Simulation summary

| formula | space group | system | theory | remark | result | expt. |
|---|---|---|---|---|---|---|
| CaO4S | F-43m, #216 | -2% uniaxial strain along [111] | PBE | - | calculated band gap E_g 4.96 eV | - |
| SeZn | P6_3/mmc, #194 | - | PBEsol | - | theoretical density 6.493 g/cm^3; mean nearest-neighbor separation 2.643 Å; cell parameter a 3.748 Å; c-axis length 6.069 Å; average distance from the Zn site to its 8 nearest neighbors 2.741 Å | SeZn (zincblende, F-43m): density = 5.27 g/cm³ |
| CGeSn2 | Pmn2_1, #31 | at 1 GPa | LDA | - | calculated band gap E_g 0.00 eV | - |
| In2PSb | P3m1, #156 | -3.6% biaxial strain in the (10-10) plane | PBEsol | - | c-axis length 6.940 Å; theoretical density 5.599 g/cm^3; mean nearest-neighbor separation 2.576 Å; min. In–1NN distance 2.507 Å; largest In–ligand distance in the first coordination shell 2.757 Å; ε_zz (z normal to the (10-10) plane) 3.182 % | - |
| Bi5Sb3 | R3m | - | r2SCAN | - | V/N 35.0 Å3/atom | - |
| Cu3In | Pm-3m | on the lattice of Ag3In | WC+SOC | - | D(E) averaged from about 0.2 eV below to about 0.2 eV above E_F 0.355 states/eV per atom; average Fermi velocity 10.54 10⁵ m/s | - |
| BaCCo2O | Fmmm, #69 | - | PBEsol | - | D(E) averaged from about 0.2 eV below to about 0.2 eV above E_F 0.465 states/eV per atom; maximum local spin moment 0.000 Bohr magnetons | - |
| Hf2KLaO6 | I-42m, #121 | -1.5% uniaxial strain along [001] | MACE-MPA-0+D3(BJ) (machine-learned potential) | - | lowest zone-centre optic mode frequency (negative when imaginary) -108.0 cm^-1 | - |
| GaP | R-3m, #166 | -0.75% biaxial strain in the (0001) plane | PBE | - | calculated band gap E_g 0.74 eV | unstrained GaP (zincblende, F-43m): band gap = 2.25 eV (300 K) |
| ReZn | Pm-3m, #221 | - | r2SCAN | - | D(E) averaged from about 0.2 eV below to about 0.2 eV above E_F 0.833 states/eV per atom; average Fermi velocity 5.818 10⁵ m/s | - |
| NbO4Sc | Cmmm, #65 | - | GW (G0W0@LDA) | - | calculated direct band gap 3.658 eV | NbO4Sc (monoclinic wolframite-type, P2/c): band gap = 4.8 eV (powder, UV-vis diffuse reflectance) |
| AsBrSn2 | Amm2, #38 | -3% uniaxial strain along [100] | rev-vdW-DF2 | - | D(E) averaged from about 0.2 eV below to about 0.2 eV above E_F 0.218 states/eV per atom; average Fermi velocity 4.632 10⁵ m/s; strain-induced change in total energy 3.124 meV/atom; longitudinal stress in uniaxial tension (+) or compression (−) -1.057 GPa | - |
| HfS4Ti | P-3m1, #164 | -1% biaxial strain in the (0001) plane | optB88-vdW | - | V/N 20.6 Å3/atom | - |
| Ti2SSe3 | P-3m1 | P-3m1 order with 12% unlike pairs | r2SCAN+rVV10 | doubtful: it includes the strain energy of another functional's geometry | formation energy from the elements -1.35 eV/atom | - |
| Hf2ZrNbO8 | Amm2 | - | PET-OMat-S (machine-learned potential) | - | V/N 11.2 Å3/atom | - |
| 2H-Se2W | - | - | PBE+D3(BJ) | - | hole effective mass (harmonic mean over directions) 0.836 m_0 | Se2W (single layer, P63/mmc): hole mass = 0.54 m_e (monolayer, film, ARPES) |
| CoCrO4 | Cmcm, #63 | +2.4% biaxial strain in the (010) plane, other dimensions held | PBE | - | mean nearest-neighbor separation 1.723 Å; min. Cr–1NN distance 1.641 Å; largest Cr–ligand distance in the first coordination shell 1.728 Å | - |
| Au4KLaO8 | I-4, #82 | on the lattice of RbLaAu4O8 | PBE+D3 | - | calculated direct band gap 1.587 eV | - |
| SSe3SiSn | P3m1, #156 | - | PET-MAD-S 1.6+D3(BJ) (machine-learned potential) | - | V/N 22.8 Å3/atom | - |
| PdAg3 | I4/mmm | -1.5% uniaxial strain along [001] | EAM (force field) | - | lowest zone-centre optic mode frequency (negative when imaginary) 122.0 cm^-1 | - |
| cubic O3SrZr | Pm-3m, #221 | - | GW (G0W0@PBE) | - | calculated direct band gap 5.240 eV | - |
| MnO3Ru | R3c, #161 | -1% biaxial strain in the (0001) plane | CHGNet 0.3.0 (machine-learned potential) | - | strain-induced change in total energy 0.631 meV/atom; average in-plane stress (tensile positive) -0.964 GPa | - |
| rock-salt GeSe | - | - | PBEsol | - | V/N 21.4 Å3/atom | GeSe (Pnma): volume = 22.57 Å³/atom (diffraction) |
| In3PAs2 | Pmm2 | - | vdW-DF-cx | doubtful: it includes the strain energy of another functional's geometry | formation energy from the elements -0.16 eV/atom | - |